DFT results

| crystal | symmetry | theory | remark | compression modulus [GPa] | experiment |
|---|---|---|---|---|---|
| monoclinic InSc$_{2}$Y$_{3}$N$_{6}$ | P2/m | PET-OMat-S (machine-learned potential) | - | 160 | - |
| trigonal GaCu$_{2}$ScO$_{4}$ | P-3m1 | GGA-PBE | - | 138 | - |
| hexagonal ordered W$_{0.25}$Mo$_{0.75}$N | P-6m2 | PET-OMat-S (machine-learned potential) | - | 361 | - |
| orthorhombic ordered Ta$_{0.5}$Nb$_{0.5}$Bi | Imm2 | PET-OMat-S (machine-learned potential) | - | 110 | - |
| rhombohedral GaInPSb | R3m | r²SCAN | - | 60 | - |
| orthorhombic WZrFe$_{2}$O$_{8}$ | Amm2 | PET-OMat-S (machine-learned potential) | not the ground state | 59 | - |
| CsCl-type ZnAu | - | GGA-PBEsol | - | 146 | bulk modulus 138.4 GPa (single crystal, from measured elastic constants) |
| tetragonal AgCa$_{2}$Ge | P4/mmm | SevenNet-l3i5 (machine-learned potential) | - | 43 | - |